DFT results

Task: estimate the DFT-PBEsol result for Pt2Ni3B2 [#12] (at 4.5 GPa).
Answer: reflectance at 589 nm 60.13 %, refractive index at 589 nm 2.549, extinction coefficient at 589 nm 3.603, refractive index at 193 nm 1.959 and extinction coefficient at 193 nm 1.684

Q: What does DD-RSH-CAM give for C4Cl3CoO4Ge [#146] (keeping the C4Cl3CoO4Sn lattice)?
A: The computed band gap is 7.42 eV.

Task: estimate the hybrid DFT (HSE06) result for Co3Pd4Ni [#25].
Answer: density of states within about 0.2 eV of the Fermi level 0.387 states/eV per atom, spin polarisation near the Fermi level -48.17 % and largest spin moment on one atom 2.438 μB

Task: estimate the DFT-PBEsol result for Ta3Nb2Rh [#123].
Answer: volume 16.9 Å³/atom

Task: estimate the DFT-PBEsol result for Mg2HgZnS4 [#160].
Answer: formation energy -0.93 eV/atom

Q: What does PET-OMat-S (machine-learned potential) give for Nb5Mn4Co [#123]?
A: The shear modulus (Hill average) is 73.78 GPa, the Young's modulus (Hill average) is 196.7 GPa, the elastic constant C11 is 332.9 GPa, the elastic constant C12 is 119.6 GPa, the elastic constant C13 is 139.1 GPa and the elastic constant C33 is 307.7 GPa.

Q: What does BEEF-vdW give for Mo4Ru2NiAl9 [#99]?
A: The formation energy is -0.24 eV/atom.

Q: What does hybrid DFT (HSE06) give for Sr2AlNbO6 [#123] (P4/mmm atomic arrangement with 33% mixed pairs)?
A: The volume is 12.0 Å³/atom.

Task: estimate the PBEsol+D3 result for β-tin Si [#141].
Answer: reflectance at 589 nm 71.53 %, refractive index at 589 nm 4.697, refractive index at 193 nm 0.405 and extinction coefficient at 193 nm 2.807
In the lab, Si (Fd-3m) shows a refractive index of 3.5 (at 1300 nm).

Q: What does DFT (r2SCAN) give for FeNb2O6 [#136]?
A: The formation energy is -2.57 eV/atom.

Task: estimate the DFT-PBEsol result for Co3GaGe2 [#191].
Answer: bulk modulus 174 GPa

Task: estimate the HSE03 result for Na4Li4HfTiO8 [#2].
Answer: computed band gap 4.19 eV

Q: What does revTPSS give for TaAgCu [#129]?
A: The density of states within about 0.2 eV of the Fermi level is 0.428 states/eV per atom.

Task: estimate the Stillinger-Weber (force field) result for HgS [#156].
Answer: volume 25.1 Å³/atom
As measured, HgS (F-43m) has a volume of 25.05 Å³/atom (diffraction).

Q: What does MGGAC give for ZrAu5Ag2 [#139]?
A: The density of states within about 0.2 eV of the Fermi level is 0.341 states/eV per atom.

Q: What does PET-OMat-S (machine-learned potential) give for MnCuZn6 [P4/mmm]?
A: The volume is 13.9 Å³/atom.

Q: What does r2SCAN+D3(BJ) give for C10F4N4S4 [#14] (keeping the C10H4N4S4 lattice)?
A: The mean electron effective mass is 2.63 m_e.

Task: estimate the DFT (r2SCAN) result for Ca8Bi3PO2 [#38].
Answer: formation energy -1.77 eV/atom

Task: estimate the optB88-vdW result for Co2Pt5Ni3 [#12] (+1.6% biaxial strain parallel to (001)).
Answer: net magnetic moment 0.76 μB/atom

Q: What does DFT (r2SCAN) give for Sc6ZrTiO2 [#8]?
A: The density of states within about 0.2 eV of the Fermi level is 1.100 states/eV per atom, the shear modulus (Hill average) is 48.86 GPa, the Young's modulus (Hill average) is 124.1 GPa, the Poisson's ratio (Hill average) is 0.270, the longitudinal speed of sound in a polycrystal is 6.279 km/s and the transverse speed of sound in a polycrystal is 3.524 km/s.

Task: estimate the hybrid DFT (HSE06) result for cubic KCdF3 (keeping the RbCdF3 lattice).
Answer: computed band gap 5.06 eV

Task: estimate the PET-OMAD-S (machine-learned potential) result for Ca6MoWO12 [R-3] (+3% uniaxial strain along [11-20]).
Answer: volume 13.8 Å³/atom

Task: estimate the DFT-PBEsol result for Fe2NiSn [#123] (keeping the Ir2NiSn lattice).
Answer: net magnetic moment 1.30 μB/atom

Task: estimate the DFT-PBEsol result for BeHg2Te3 [#36].
Answer: longitudinal speed of sound in a polycrystal 3.149 km/s, transverse speed of sound in a polycrystal 1.635 km/s and elastic Debye temperature 176.2 K

Q: What does MACE-MPA-0 (machine-learned potential) give for Pb5CdSe3Te3 [P3m1]?
A: The formation energy is -0.47 eV/atom.

Task: estimate the DFT-PBEsol result for ordered In0.5Al0.5O [#8] (remark: doubtful: it relaxed to a cell whose proportions differ from the given one's by over 8%).
Answer: formation energy -2.03 eV/atom

Q: What does HSE06+D3(BJ) give for HfNAt [#59]?
A: The formation energy is -1.68 eV/atom.

Task: estimate the PET-OMAD-S (machine-learned potential) result for MgTlAlTe4 [#82] (keeping the MgInAlTe4 lattice).
Answer: bulk modulus 28 GPa

Q: What does SG4 give for YBO2Se [#36]?
A: The lowest optical phonon at the zone centre (negative if imaginary) is 75.26 cm⁻¹, the mean electronic relative permittivity is 4.344 and the long-wavelength refractive index (mean over directions) is 2.084.

Q: What does DFT (r2SCAN) give for PtPdSi [#38] (uniaxially strained by +1.5% along [100])?
A: The longest distance from Pt to its first shell of neighbours is 2.926 Å and the mean transverse strain is -0.606 %.

Q: What does DFT (r2SCAN) give for BaYMn4P4 [P4/mmm] (at 4.5 GPa) (remark: doubtful)?
A: The volume is 16.0 Å³/atom.

Task: estimate the DFT (r2SCAN) result for Pt4Au3Sn [#139].
Answer: formation energy -0.12 eV/atom